Calculated properties

YScInN3 (I4mm) by BLYP => calculated largest eigenvalue gap in the neighborhood of the Fermi level 0.703 eV, calculated energy separation between the highest filled and lowest empty states 0.703 eV
SnSi2Ge3 (P3m1), neutral Si-on-Ge antisite (next to 4 Ge), 24-atom cell, from the pure elements by rSCAN (remark: doubtful: it includes the strain energy of another functional's geometry) => formation energy 0.08 eV
TaInS2 (P-6m2), (11-20) surface, 8.2 Å film by DFT-PBE => density of states within about 0.2 eV of the Fermi energy 0.546 states/eV per atom
Pb2Sc2Se5 (P-3m1, No. 164), phosphorus substitutional on selenium (next to 3 Sc), substituted fraction x = 1/20 by rev-vdW-DF2 => substitution energy E_sub 2.40 eV
Sn3Ge2Si11 (Cm), neutral Sn-on-Ge antisite (next to 1 Si and 3 Sn), 48-atom cell by DFT-PBE => average outward relaxation of the first-neighbor shell around the defect 0.146 Å, greatest distance moved by any host atom 0.159 Å
PtNiAl3, (11-20) film, about 8 Å thick, with Ru for the outermost Al by DFT-PBEsol => density of states within about 0.2 eV of the Fermi energy 0.801 states/eV per atom, maximum local spin moment 0.002 μB
GeIn2Te4, neutral tellurium-on-indium antisite defect in a sheet, periodic cell with 28 atoms by DFT (LDA) => density of states within about 0.4 eV of the Fermi energy 0.286 states/eV per atom
Na3As-type Rb3As, (0001) slab, film thickness 21.8 Å by DFT (LDA) (remark: doubtful: it includes the strain energy of another functional's geometry) => specific surface energy 0.25 J m-2
W2MoReS8 (Pmm2), neutral W vacancy (site 2 of 2), 24-atom cell, from the pure elements by DFT-r2SCAN (remark: doubtful: it includes the strain energy of another functional's geometry) => formation energy 6.02 eV
A-type La2O3, (10-11) slab, film thickness 8.9 Å by PBE+D3 (remark: doubtful: it includes the strain energy of another functional's geometry) => specific surface energy 1.42 J m-2
NaLiO (P63/mmc, No. 194), neutral interstitial oxygen, relative to the pure elements, supercell of 24 atoms by MACE-MPA-0 (machine-learned potential) => formation energy -0.48 eV
rutile GeO2, (100) slab, film thickness 11.1 Å by DFT-PBEsol => mean nearest-neighbour (NN) spacing 1.868 Å, z_max − z_min of the slab's atomic positions 10.85 Å, shortest interatomic distance d_min 1.833 Å
NiSi, (001) film, about 14 Å thick, with Co for the outermost Ni by DFT-PBEsol => mean nearest-neighbour (NN) spacing 2.251 Å, separation of the outermost nuclei along the surface normal 12.16 Å, minimum distance d_min from a substitution site to any atom in the rest of the slab 2.211 Å
galena (PbS) (Fm-3m, No. 225), neutral sulfur monovacancy, supercell size: 32 atoms, chemical potential limit: Pb-rich by DFT-PBE (remark: doubtful: it includes the strain energy of another functional's geometry) => formation energy 0.88 eV
α-cristobalite SiO2 (P43212, No. 96), (100) slab, film thickness 12.6 Å by DFT-PBEsol => electron affinity χ 4.37 eV; vs experiment: SiO2 (amorphous): electron affinity 0.9 eV (298 K)
ZrTiSi4 (C2/m), (110) surface, 10.5 Å film by DFT-PBEsol => work function 3.25 eV
L10 NiPt (P4/mmm), (110) surface, 7.6 Å film by DFT-PBEsol => magnetic moment 0.47 Bohr magnetons per atom
AlB2-type NbB2 (P6/mmm), (10-11) surface, 4.2 Å film by DFT-r2SCAN => specific surface energy 2.13 J m-2
ZrMoN2 (P-6m2, No. 187) by PET-MAD-S 1.6 (machine-learned potential) (remark: without LO-TO splitting) => highest optical phonon frequency at Γ 599 cm-1
layered perovskite Sr2VO4, (001) slab, film thickness 18.8 Å by DFT-PBEsol => mean nearest-neighbour (NN) spacing 2.096 Å, z_max − z_min of the slab's atomic positions 16.54 Å, shortest interatomic distance d_min 1.891 Å
L10 NiCu by PW91 (remark: doubtful: it includes the strain energy of another functional's geometry) => enthalpy of formation 0.07 eV atom⁻¹
Ni2MnGa (I4/mmm, No. 139), (100) slab, film thickness 5.6 Å by DFT (LDA) (remark: doubtful: it includes the strain energy of another functional's geometry) => specific surface energy 2.33 J m-2
VW2N3 (Amm2, No. 38) by DFT-PBE => cell parameter a 2.810 Å, b-axis length 2.847 Å, c-axis lattice parameter 14.71 Å, mass density 13.00 g/cc, mean nearest-neighbour (NN) spacing 2.144 Å, shortest interatomic distance d_min 2.128 Å
cubic diamond (C), (111) slab, slab thickness 10.3 Å, H-passivated by DFT (LDA) => calculated smallest direct gap 2.821 eV; vs experiment: bulk C (diamond, Fd-3m): smallest direct gap 7.3 eV (298 K)
Hf3Ta3BC5 (Cm, No. 8) by DFT-r2SCAN (remark: doubtful: it includes the strain energy of another functional's geometry) => enthalpy of formation -0.92 eV atom⁻¹
NiRu (P4/mmm, No. 123), (101) slab, film thickness 8.5 Å by AM05 => calculated band gap 0.00 eV
AlInN2 (Pmc21) by DFT-r2SCAN => atomic volume 12.8 A^3/atom
ZnHgSeTe (R3m, No. 160), (11-20) slab, film thickness 4.3 Å by DFT-HSE06 => calculated smallest direct gap 2.585 eV
SnGe2SeTe2 (Cm, No. 8), (010) slab, film thickness 4.2 Å by DFT-PBE => calculated band gap 0.73 eV
Cd2SSe (P4/mmm, No. 123), iodine substitutional on sulfur, substituted fraction x = 1/8 by r²SCAN+SOC (remark: doubtful: it includes the strain energy of another functional's geometry) => substitution energy E_sub 0.56 eV
FeSi, (10-10) film, about 7 Å thick, with Pb for the outermost Si by DFT (LDA) => calculated band gap 0.00 eV
rhombohedral perovskite CsGeI3, neutral germanium monovacancy, periodic cell with 45 atoms by DFT-HSE06 => calculated largest eigenvalue gap in the neighborhood of the Fermi level 2.091 eV; vs experiment: undoped CsGeI3 (R3m): band gap 1.51 eV (20 K, band-edge photoluminescence peak)